VH₄ [Cccm] by rev-vdW-DF2 => volume 5.5 Å³ per atom
RbNa2Li3P2 [R-3m] by PET-OMAD-S (machine-learned potential) => volume 22.7 Å³ per atom
BaSrMnZn₂As₂O₂ [I4mm], +1% biaxial strain in the (001) plane by MACE-MPA-0 (machine-learned potential) => volume 19.1 Å³ per atom
Ni₉Cd₃CN₂ [P-3m1] by r2SCAN => volume 11.1 Å³ per atom
Pb₂Y₂ZnW₂O₁₂ [R-3] by MACE-MPA-0+D3(BJ) (machine-learned potential) => volume 12.9 Å³ per atom
ZnHg4Se2Te3 [I-4m2] by LDA => volume 29.4 Å³ per atom
BiBr₃ (bismuth tribromide) [P2₁/c], -0.5% uniaxial strain along [010] by vdW-DF2 => volume 36.7 Å³ per atom [lab value: unstrained BiBr3 (C2/m): volume 36.37 Å³/atom (diffraction)]
NbGeW₂Si₂ [Amm2] by HSE06 => volume 14.9 Å³ per atom
LuMn₂Sn₂ [I4/mmm], -4.5% biaxial strain in the (100) plane by PBEsol (remark: not the ground state) => volume 19.6 Å³ per atom
Cu₇Co [I4/mmm] by PBEsol => volume 11.3 Å³ per atom
Co₂Pt [Cmcm], -3.6% uniaxial strain along [100] by LDA => volume 11.7 Å³ per atom
Gd₄SnPTe₂ [Imma], C2/m order with 46% unlike pairs by PBEsol => volume 27.6 Å³ per atom